DFT results

ordered Ga0.75Al0.25As0.5Sb0.5 in Pmm2, ε_biax = +0.8% in the (100) plane by TM → volume 25.7 Å³/atom
Hf2SiAsTe2 in P-4m2 by HSE06+D3(BJ) → volume 21.1 Å³/atom
B2NP in R3m, ε_biax = +4.5% in the (10-10) plane by SevenNet-l3i5 (machine-learned potential) → volume 8.6 Å³/atom
NiO in R-3m, -3% uniaxial strain along [1-100] by DFT (PBEsol) → volume 8.7 Å³/atom [measured: unstrained NiO (Fm-3m): volume = 9.08 Å³/atom (diffraction)]
Sr4TeSI2 in P2/m by HSE06 hybrid DFT → volume 34.8 Å³/atom
CuSiSbS in R3m by r2SCAN meta-GGA → volume 21.9 Å³/atom
Ca3AgIn2 in P4/mmm by HISS → volume 28.1 Å³/atom
Ti3InN in Pm-3m by MACE-MPA-0 (machine-learned potential) → volume 14.9 Å³/atom